| Crystal | Symmetry | System | Theory | Remark | Result | lab value |
|---|---|---|---|---|---|---|
| TaNbAsP | Imm2 | 1 + 1 superlattice | DFT (PBEsol) | - | formation energy -0.87 eV/atom | - |
| HfVSiGe | Pmm2 | - | DFT (PBEsol) | - | formation energy -0.35 eV/atom | - |
| Co₂NiPdSi₃Ge | Pm | 1/1 superlattice | DFT (PBE) | - | density of states within about 0.4 eV of the Fermi energy 0.392 states/eV per atom | - |
| ScGe₂SbS₅ | - | free-standing 2D crystal, 2L, parallel orientation, S eclipsing S | rVV10 | - | adhesion energy between the two layers 0.242 J/m2 | - |
| Sb₂Se₃ | - | free-standing 2D crystal, 2L, θ = 180°, Se atop Se | optB88-vdW | - | E_vac − E_VBM 5.58 eV | - |
| CdHgAs4 | F222 | 1 + 1 superlattice | DFT (LDA) | - | density of states within about 0.4 eV of the Fermi energy 0.144 states/eV per atom | - |
| Li₂BiSbS₄ | P4/mmm | 1/1 superlattice | DFT (PBE) | - | volume per atom 21.1 Å^3/atom | - |
| CrSe₂ | - | free-standing 2D crystal | hybrid DFT (HSE06) | - | max. atomic spin moment m_s 2.900 μB | - |
| MnP-type PdGe | Pnma | - | revPBE | doubtful: it includes the strain energy of another functional's geometry | formation energy -0.43 eV/atom | - |
| Sb₂Se₂Te | - | free-standing 2D crystal | r2SCAN+D3(BJ) | - | electron affinity χ 4.57 eV | - |
| MoSe₂ | - | free-standing 2D crystal, two monolayers stacked with a 180° twist, selenium above molybdenum | DFT (LDA) | - | theoretical lowest direct bandgap 1.588 eV | - |
| cubic BaTiO3 | Pm-3m | - | DFT (r2SCAN) | - | volume per atom 12.7 Å^3/atom | volume 12.89 Å³/atom (diffraction) |
| WTe₂ | - | free-standing 2D crystal, 2L, parallel orientation, Te eclipsing Te | rev-vdW-DF2 | - | electron affinity χ 3.79 eV | - |
| Ca₂TeSe | P4/nmm | 2/2 superlattice | DFT (PBEsol) | - | density 4.196 g/cc; average distance from each atom to its closest neighbor 2.946 Å; a-axis lattice constant 4.321 Å; cell length c 12.16 Å; average distance d_avg from Te to the 6 nearest atoms 3.092 Å; average distance d_avg from Se to the 6 nearest atoms 3.010 Å | - |
| layered perovskite Li₂SrTa₂O₇ | I4/mmm | - | DFT (LDA) | - | formation energy -3.17 eV/atom | - |
| PdPt | P4/nmm | 2/2 superlattice | PET-OMat-S (machine-learned potential) | - | volume per atom 15.4 Å^3/atom | - |
| ZrS₂ | - | free-standing 2D crystal, two monolayers stacked with a 180° twist, sulfur above zirconium | PBE+D3(BJ) | - | E_vac − E_VBM 6.40 eV | - |
| TaNbCS | Imm2 | - | DFT (PBE) | - | formation energy -0.68 eV/atom | - |
| WMoSeSTe₂ | P3m1 | 1/1 superlattice | r2SCAN+rVV10 | - | orientationally averaged effective hole mass (harmonic average) 0.981 mₑ | - |
| Be2Fe2CoNiSi2 | P-4m2 | 1 + 1 superlattice | revPBE | - | density of states within about 0.4 eV of the Fermi energy 0.331 states/eV per atom | - |
| HgZnSeTe | Pmm2 | - | DFT (PBE) | - | formation energy -0.35 eV/atom | - |
| PtPdSiGe | Pmc2₁ | 1/1 superlattice | DFT (PBE) | - | formation energy -0.52 eV/atom | - |
| Ga₃AlP₂SbAs | Cm | 1/1 superlattice | DFT (PBE) | - | CBM effective mass 0.20 mₑ | - |
| BaPBr | Cc | - | SevenNet-l3i5 (machine-learned potential) | doubtful: it relaxed to a cell whose proportions differ from the given one's by over 8% | Θ_D (elastic) 168.2 K | - |